{"compound": "Pt2GeSi", "space_group": "P21/m", "system": "Ga substituting for Si, 1 in 8", "method": "PBEsol", "substitution energy [eV]": -0.20}
{"compound": "ReCoB", "system": "(100) film, about 8 Å thick", "method": "LDA", "work function [eV]": 5.38}
{"compound": "TiTaGe2Si2", "space_group": "#22", "method": "SevenNet-l3i5 (machine-learned potential)", "volume [Å³ per atom]": 15.5}
{"compound": "InGaSSe", "space_group": "#160", "system": "sulfur-site nitrogen (N_S) (next to 3 In), substituted fraction x = 1/8", "method": "r2SCAN+D3(BJ)", "remark": "doubtful", "calculated widest gap near the Fermi level [eV]": 0.562}
{"compound": "dipotassium disulfide (KS)", "space_group": "#189", "system": "sulfur-site bromine (Br_S) (site 2 of 2), doped with 5.56% bromine", "method": "PBE", "lattice constant a [Å]": 8.512, "lattice constant c [Å]": 6.098, "mean distance from the doped site to its nearest neighbour [Å]": 3.188, "change in volume per atom [%]": 2.106}
{"compound": "Cd2ZnSe3(100)", "space_group": "#119", "system": "6.4 Å thick", "method": "PBEsol", "electron affinity [eV]": 4.19}
{"compound": "S phase (MgCuAl2)", "system": "(001)-oriented surface, 3.5 Å thick", "method": "PBE", "remark": "doubtful: it includes the strain energy of another functional's geometry", "surface energy [J/m²]": 1.43}
{"compound": "Cd2SeTe(11-20)", "space_group": "#156", "system": "4.4 Å thick", "method": "HSE06+D3(BJ)", "calculated band gap [eV]": 3.09}
{"compound": "Mn3Au3Sn2", "space_group": "#38", "method": "AM05", "density of states within about 0.4 eV of the Fermi level [states/eV per atom]": 0.705, "spin polarisation near the Fermi level [%]": -47.21, "largest spin moment on one atom [μB]": 3.693}
{"compound": "NiAgCu2", "space_group": "I-4m2", "method": "PBEsol", "bulk modulus [GPa]": 166}
{"compound": "Pt3S2Se4", "space_group": "#12", "system": "neutral antisite platinum on the sulfur sublattice (Pt_S), 27-atom supercell, elemental reference states", "method": "PBEsol", "defect formation energy [eV]": 0.59}
{"compound": "WMoSeTe3", "space_group": "P3m1", "system": "Bi substituting for Te (site 3 of 3), 1 in 12", "method": "rev-vdW-DF2", "lattice constant a [Å]": 3.468, "lattice constant c [Å]": 13.92, "mean distance from the doped site to its 3 nearest neighbours [Å]": 2.877, "change in volume per atom [%]": 0.275}
{"compound": "InAlPAs(11-20)", "space_group": "#156", "system": "8.1 Å thick", "method": "PBEsol", "surface energy [J/m²]": 0.57}
{"compound": "NiAs-type PtSb", "space_group": "#194", "method": "PBEsol", "density of states within about 0.2 eV of the Fermi level [states/eV per atom]": 0.478}
{"compound": "BaSrGa3Al", "space_group": "P3m1", "method": "vdW-DF", "density of states within about 0.4 eV of the Fermi level [states/eV per atom]": 0.527}
{"compound": "Nb2WTaMo", "space_group": "#38", "method": "PW91", "density of states within about 0.4 eV of the Fermi level [states/eV per atom]": 0.769}
{"compound": "W4Re(100)", "space_group": "#12", "system": "12.9 Å thick", "method": "PBE", "work function [eV]": 4.36}
{"compound": "WMoSTe3", "space_group": "#156", "system": "neutral copper interstitial defect (Cu_i), cell size N_atoms = 24", "method": "LDA", "calculated gap between filled and empty levels [eV]": 0.000}
{"compound": "SnSi2Ge3", "space_group": "Imm2", "method": "LDA", "volume [Å³ per atom]": 22.8}
{"compound": "antifluorite lithium selenide", "space_group": "#225", "system": "selenium-site iodine (I_Se), substituted fraction x = 1/16", "method": "r²SCAN", "remark": "doubtful", "net spin moment of the cell [μB]": 0.109, "largest spin moment on one atom [μB]": 0.001}
{"compound": "HfZrSi2O8", "space_group": "I-4m2", "system": "neutral Hf-on-Si antisite (site 1 of 2), 36-atom cell, from the pure elements", "method": "PBEsol", "remark": "doubtful", "defect formation energy [eV]": 1.18}
{"compound": "NiAl2(001)", "space_group": "#71", "system": "12.0 Å thick", "method": "PBE", "work function [eV]": 4.12}
{"compound": "Co2NiCu", "space_group": "I4/mmm", "method": "WC", "density of states within about 0.2 eV of the Fermi level [states/eV per atom]": 1.156, "mean Fermi velocity [10⁵ m/s]": 2.660, "spin polarisation near the Fermi level [%]": -71.58, "largest spin moment on one atom [μB]": 1.663}
{"compound": "rocksalt cesium fluoride(110)", "system": "12.6 Å thick", "method": "HSE06@PBE", "calculated band gap [eV]": 6.20, "experimental value": "bulk CsF (Fm-3m): band gap = 10.0 eV"}
{"compound": "LuNi2B2C", "space_group": "I4/mmm", "system": "(100) surface, 3.4 Å film", "method": "r²SCAN", "density of states within about 0.2 eV of the Fermi level [states/eV per atom]": 0.481}
{"compound": "MoRu(11-20)", "space_group": "#187", "system": "8.2 Å thick", "method": "optB88-vdW", "density of states within about 0.2 eV of the Fermi level [states/eV per atom]": 0.958}
{"compound": "silica (SiO2)", "space_group": "#20", "method": "PET-OMat-S (machine-learned potential)", "volume [Å³ per atom]": 15.6, "experimental value": "volume = 15.08 Å³/atom (diffraction)"}
{"compound": "zincblende gallium phosphide(110)", "space_group": "#216", "system": "9.6 Å thick", "method": "WC", "electron affinity [eV]": 4.45, "experimental value": "electron affinity = 3.45 eV (single crystal, (110) face, cleaved surface, approximate preliminary value, photoemission)"}
{"compound": "Hf4PtCd", "space_group": "C2/m", "system": "(100) surface, 17.3 Å film", "method": "PBE", "mean distance to the nearest neighbour [Å]": 2.875, "distance between the film's outermost nuclei [Å]": 15.35, "shortest distance between two atoms [Å]": 2.681}
{"compound": "AgCuI2", "space_group": "#11", "system": "sheet, 1 ML", "method": "PBE+D3(BJ)", "mean distance to the nearest neighbour [Å]": 2.718, "lattice constant b [Å]": 8.514}
{"compound": "Mo2Co2Ni(110)", "space_group": "#139", "system": "7.4 Å thick", "method": "PBEsol", "density of states within about 0.2 eV of the Fermi level [states/eV per atom]": 1.375, "spin polarisation near the Fermi level [%]": -32.52, "largest spin moment on one atom [μB]": 1.220}
{"compound": "α-quartz GeO2", "space_group": "P3221", "system": "(0001) surface, 7.7 Å film", "method": "RPBE", "surface energy [J/m²]": 0.74}